DFT results

GAM run on LuFeSi (P4/nmm) finished: volume = 16 Å³ per atom
DFT-r2SCAN run on Ca2Ti2SnO8 (C2/m), -1.5% uniaxial strain along [001] finished: volume = 13 Å³ per atom
MACE-MPA-0 (machine-learned potential) run on HfPdAgAl (P-43m) finished: volume = 17 Å³ per atom
PET-OMat-S (machine-learned potential) run on SrNiPtSn2 (P4/nmm) finished: volume = 23 Å³ per atom
r²SCAN+rVV10 run on MoSnSSe3 (Cm) finished: volume = 24 Å³ per atom
DFT-PBEsol run on Rh2CoCuAl4 (R-3m) finished: volume = 13 Å³ per atom
MACE-MPA-0 (machine-learned potential) run on CoNiAgCu (Pmm2), +1% uniaxial strain along [001] finished: volume = 13 Å³ per atom
SevenNet-l3i5+D3(BJ) (machine-learned potential) run on Sb4Te3 (R-3m), -2.25% biaxial strain in the (0001) plane finished: volume = 31 Å³ per atom [experimental value: unstrained Sb4Te3 (R-3m): volume 31.50 Å³/atom (293 K, diffraction)]
DFT-PBEsol run on PbCd2SeTe2 (P3m1) finished: volume = 35 Å³ per atom
DFT-PBEsol run on ZnZrN2 (I4_1/amd) finished: volume = 11 Å³ per atom
PET-OMAD-S (machine-learned potential) run on NiAg8In5 (Amm2), -0.5% biaxial strain in the (001) plane finished: volume = 18 Å³ per atom
HSE06+D3 run on C4H12Si (Pnma), at 4 GPa finished: volume = 7 Å³ per atom
PET-OMat-S (machine-learned potential) run on KAlSeTe (Cc) finished: volume = 34 Å³ per atom
DFT-HSE06 run on Sr4OSe3 (P4/mmm) finished: volume = 28 Å³ per atom
optB88-vdW run on NbSi (Cmmm) finished: volume = 16 Å³ per atom
DFT-r2SCAN run on Sc2Y2GaP5 (R-3m) finished: volume = 20 Å³ per atom
OFR2 run on Sc2In2Se3Te3 (Pm), at 4 GPa finished: volume = 24 Å³ per atom
r²SCAN+D3(BJ) run on Hf2Ti2SnS10 (C2/m), +0.8% biaxial strain in the (100) plane finished: volume = 21 Å³ per atom
vdW-DF2 run on Pd4InSn2Sb (I4/mmm) finished: volume = 24 Å³ per atom
DFT-r2SCAN run on Sc5CuSe6S2 (R3m) finished: volume = 24 Å³ per atom
SevenNet-0+D3(BJ) (machine-learned potential) run on Cd3Hg2Se5 (Imm2) finished: volume = 29 Å³ per atom
rev-vdW-DF2 run on Sn4TeS7 (R3m) finished: volume = 23 Å³ per atom
DFT-PBEsol run on Ga3Se2S (Immm) finished: volume = 19 Å³ per atom
DFT-r2SCAN run on GaSbAl4N2P4 (Cm) finished: volume = 18 Å³ per atom